First-principles data

hybrid DFT (HSE06) gives trigonal Mg2 N2 Sr1 [#164] (under biaxial strain of +2% in the (0001) plane) a computed band gap of 2.71 eV.

hybrid DFT (HSE06) predicts that orthorhombic sodium bismuth titanate [#44] (remark: doubtful: this method may have relaxed the cell to another structure than the given one) has a computed band gap of 4.12 eV. Measurements on Bi0.5Na0.5TiO3 (rhombohedral perovskite, R3c) find a band gap of 3.3 eV.

r2SCAN+rVV10 gives Sr3PbSe4 [P4/mmm] (-0.5% biaxial strain in the (001) plane) a volume of 29.8 Å³/atom.

GW (G0W0@HSE06) gives tetragonal iron disilicide [#136] (at the lattice parameters of FeGe2) a computed band gap of 1.33 eV. In the lab, unstrained FeSi2 (β, Cmce) shows a band gap of 0.85 eV (direct, approximate).

hybrid DFT (HSE06) gives CrNi4 [I4/m] a volume of 10.4 Å³/atom.

DFT-PBEsol predicts that tetragonal ordered Ga0.25Al0.75N [#115] (under biaxial strain of -3.6% in the (001) plane) has a volume of 10.3 Å³/atom.

hybrid DFT (HSE06) predicts that MgCuO2 [Cmme] has a lowest optical phonon at the zone centre (negative if imaginary) of -181.4 cm⁻¹.

DFT-PBEsol predicts that orthorhombic magnesium aluminate [#63] (ε_[100] = +2.25%, uniaxial) has a static permittivity of 16.9. Measurements on unstrained MgAl2O4 (spinel, Fd-3m) find a static permittivity of 8.4.

HISS predicts that trigonal ordered W0.5Mo0.5SiC2 [#156] has a bulk modulus of 261 GPa.

HSE12 gives orthorhombic Al2 Ga3 In1 N6 [#25] a computed smallest direct gap of 3.069 eV.

DFT-PBEsol predicts that SnSi6C [P-42m] has a volume of 18.5 Å³/atom.

DFT (r2SCAN) gives hexagonal Ag1 Pt1 [#187] an energy of formation of -0.06 eV/atom.

DFT-PBEsol gives monoclinic ordered SrAl0.5In1.5 [#8] a volume of 27.6 Å³/atom.

DFT-PBEsol gives hexagonal titanium [#191] (ε_[1-100] = -1.2%, uniaxial) a computed band gap of 0.00 eV. Experimentally, unstrained Ti (P63/mmc) has a band gap of 0 eV (a metal, no gap).

DFT-PBEsol predicts that tetragonal La1 N4 Sc3 [#123] (at the lattice parameters of YSc3N4) has a density of states within about 0.2 eV of the Fermi level of 0.153 states/eV per atom.

vdW-DF2 gives rhombohedral ordered In0.25Ga0.75P0.5Sb0.5 [#160] a computed band gap of 0.00 eV.